## Sb$_2$ScAlO$_6$ (space group R3m, #160)
r2SCAN meta-GGA results
mean electronic relative permittivity: 4.525
long-wavelength refractive index (mean over directions): 2.127
birefringence (extraordinary less ordinary index): -0.097

## CdMnTe$_2$ (space group Pmm2, #25)
HSE06 hybrid DFT results
remark: not the ground state
lowest optical phonon at the zone centre (negative if imaginary): 27.11 cm⁻¹

## gallium(II) sulfide (space group R$\bar{3}$m, #166), -1.5% uniaxial strain along [0001]
r2SCAN+D3(BJ) results
lattice constant a: 3.590 Å
lattice constant c: 22.83 Å
density: 3.981 g/cm³
mean distance to the nearest neighbour: 2.328 Å
shortest distance from S to its first shell of neighbours: 2.328 Å
longest distance from S to its first shell of neighbours: 2.328 Å
measured: unstrained GaS (3-layer polytype, R-3m): a = 3.605, c = 23.45 Å (powder X-ray diffraction); unstrained GaS (P63/mmc): density = 3.86 g/cm³ (298 K)

## BaSrCuO$_2$Se (space group I4/mmm, #139)
SevenNet-0 (machine-learned potential) results
volume: 19.7 Å³ per atom

## YNiBi (space group P6$_3$/mmc, #194)
PET-OMat-S (machine-learned potential) results
lowest optical phonon at the zone centre (negative if imaginary): -87.64 cm⁻¹

## V2Te (space group P4/nmm)
vdW-DF3-opt2 results
bulk modulus: 68 GPa

## Sc$_2$Zr$_2$Cd (space group I4/mmm, #139)
TM results
remark: doubtful: it includes the strain energy of another functional's geometry
formation energy: -0.12 eV per atom

## Z-phase NbCrN, +3% shear strain between [100] and [001]
SevenNet-0 (machine-learned potential) results
lowest optical phonon at the zone centre (negative if imaginary): 79.14 cm⁻¹